Computed values

With PBE+D3(BJ), we obtain for a neutral Ga vacancy (site 1 of 3) in Ga5BAs6 (space group Pmm2) (24-atom cell, from the pure elements) (remark: doubtful: it includes the strain energy of another functional's geometry) a formation enthalpy of 2.80 eV.
Calculations on the (100) surface of ScCu3 (space group I4/mmm) (3.9 Å film) with GGA-PBE yield a WF of 3.38 eV.
Calculations on CdMgO6Sn2 (space group #8) with MACE-MPA-0 (machine-learned potential) yield a V/N of 13.5 Å^3/atom.
With GGA-PBEsol, we obtain for B4HfNb (space group #71) a ρ_calc of 9.263 g cm⁻³, an average nearest-neighbor distance of 2.013 Å, a lattice constant a of 3.113 Å, a cell parameter along the b axis of 5.382 Å, a cell parameter along the c axis of 6.732 Å and an average distance between Hf and its 12 nearest neighbours of 2.462 Å.
Calculations on neutral antisite Ta on the Li sublattice (Ta_Li) (site 2 of 2) in Li2NbO6Ta (space group #146) (40 atoms/cell) with GGA-PBEsol (remark: doubtful) yield a largest on-site spin moment of 0.261 Bohr magnetons.
With HSE03, we obtain for an ultrathin sheet of SSeSn (space group #156) (5 ML) (remark: doubtful) an ionization potential (IP) of 6.75 eV.
With GGA-PBEsol, we obtain for HfO6Pb2Ti (space group #123) a V/N of 12.9 Å^3/atom.
Calculations on the (100) facet of FeNi (space group #5) (film 8.1 angstroms in thickness) with GGA-PBEsol yield a surface formation energy of 2.39 J/m².
With PBE+D3(BJ), we obtain for a sheet of NbS2 (space group P63/mmc) (2 layers) an energy of cleavage of 0.62 J/m².
With PBE+U, we obtain for the (110) surface of anatase TiO2 (space group I41/amd) (4.0 Å film) a computed bandgap energy of 2.54 eV. When bulk TiO2 (I41/amd) is measured, the optical gap is 3.2 eV (the edge, not the first allowed direct transition, at room temperature, by optical absorption).
Calculations on the (11-20) surface of CdZnSe2 (space group P3m1) (8.1 Å film) with HSE06@PBE yield an ionization potential (IP) of 6.40 eV.
With GGA-PBEsol, we obtain for a neutral missing Sn atom (v_Sn) (site 1 of 2) in N4Sn3 (space group #159) (28 atoms/cell) an average outward displacement of the defect's nearest neighbors of -0.007 Å and a largest atomic shift in the host crystal of 0.535 Å.
With revPBE+D3(BJ), we obtain for the (010) facet of AsLiSe2 (space group #9) (film 13.5 angstroms in thickness) an E_vac − E_CBM of 4.41 eV.
With GGA-PBE, we obtain for the (0001) facet of CrN3Sr3 (space group #176) (film 13.1 angstroms in thickness) (remark: doubtful) an average nearest-neighbor distance of 2.120 Å, a slab thickness between the outermost nuclei of 10.46 Å and a shortest interatomic distance of 1.725 Å.
With GGA-PBE, we obtain for a Sb atom occupying a Te lattice site (Sb_Te) (site 2 of 2) in Mg4S3Te (space group #6) (sublattice concentration 1/4) (remark: doubtful) a total spin magnetic moment of the cell of 0.313 Bohr magnetons and a largest on-site spin moment of 0.175 Bohr magnetons.
Calculations on the (10-10) surface of cinnabar CdTe (space group P3121) (9.1 Å film) with PET-OMat-S (machine-learned potential) yield a surface formation energy of 0.27 J/m².
With HSE, we obtain for an ultrathin sheet of Sb2Se2SnTe2 (space group #160) (number of layers: 1) (remark: doubtful) an E_vac − E_CBM of 4.65 eV.
Calculations on a neutral missing Ge atom (v_Ge) in GeO6SnZn2 (space group #146) (40 atoms/cell) with GGA-PBEsol yield a computed maximum gap around the Fermi energy of 1.875 eV and a computed energy of the lowest unoccupied state relative to the highest occupied state of 0.048 eV.
With PBE+D3(BJ), we obtain for a P atom occupying a Te lattice site (P_Te) (site 2 of 5) in BiSb3SeTe5 (space group #8) (sublattice concentration 1/15) a lattice constant a of 7.311 Å, a cell parameter along the b axis of 4.215 Å, a mean dopant–neighbour distance over the 3 closest atoms of 2.647 Å and a volume change per atom of -2.395 %.
Calculations on the (100) facet of GeSi3 (space group #31) (7.8 Å layer with hydrogen surface passivation) with LDA yield an E_vac − E_CBM of 3.38 eV.
Calculations on In2GaAlO6 (space group Cm) with GGA-PBEsol yield a ρ_calc of 6.248 g cm⁻³, an average nearest-neighbor distance of 1.947 Å, a lattice constant a of 11.23 Å, a cell parameter along the b axis of 3.101 Å, a cell parameter along the c axis of 6.653 Å and an angle β between the conventional lattice vectors a and c of 104.3 deg.
With GGA-PBE, we obtain for a Sn atom occupying a Ti lattice site (Sn_Ti) in CHf2N2Ti (space group #164) (sublattice concentration 1/4) a lattice constant a of 3.220 Å, a cell parameter along the c axis of 7.779 Å, a mean dopant–neighbour distance over the 6 closest atoms of 2.251 Å and a volume change per atom of 2.901 %.
Calculations on an ultrathin sheet of HfTaTe4 (space group #10) (4 ML) with rev-vdW-DF2 yield a computed bandgap energy of 0.00 eV.
Calculations on the (100) facet of Al3Cu2Ir (space group #65) (film 4.2 angstroms in thickness) with PET-MAD-S 1.6 (machine-learned potential) yield a surface formation energy of 1.47 J/m².
With WC, we obtain for AuAgZn2 (space group Fm-3m) an electronic DOS in a window of about ±0.2 eV centered on the Fermi energy of 0.235 states/eV per atom and a mean Fermi velocity ⟨vF⟩ of 14.29 10⁵ m/s.
Calculations on C substituting for N (site 3 of 5) in GaAl2B2N5 (space group R3m) (20% C) with LAK (remark: doubtful) yield a total spin magnetic moment of the cell of 0.234 Bohr magnetons and a largest on-site spin moment of 0.125 Bohr magnetons.
Calculations on a Sb atom occupying a Si lattice site (Sb_Si) in β-NaFeO2-type MgN2Si (x_Sb = 12.5%) with r²SCAN yield a total spin magnetic moment of the cell of 0.999 Bohr magnetons and a largest on-site spin moment of 0.188 Bohr magnetons.
With r2SCAN+D4, we obtain for the (001) facet of Sb2Zn (space group #205) (film 6.6 angstroms in thickness) a surface formation energy of 0.35 J/m².
With HSE06+D3(BJ)-ATM, we obtain for a neutral missing Sr atom (v_Sr) in GeO5SrTi (space group #14) (32 atoms/cell) (remark: doubtful) a total spin magnetic moment of the cell of 2 Bohr magnetons.
Calculations on an ultrathin sheet of 3R-MoSSe (space group #160) (4 ML) with LDA (remark: doubtful) yield an ionization potential (IP) of 4.07 eV.
Calculations on a Sn atom occupying a Ga lattice site (Sn_Ga) in Ga2InN3 (space group #119) (+2% biaxial strain in the (001) plane (indexed on the ordered cell), 1 in 10) with PET-OMAD-S (machine-learned potential) yield a ΔE_sub of 1.20 eV.
Calculations on the (100) facet of Ge3LaRh (space group #107) (film 6.6 angstroms in thickness) with GGA-PBEsol yield a WF of 4.03 eV.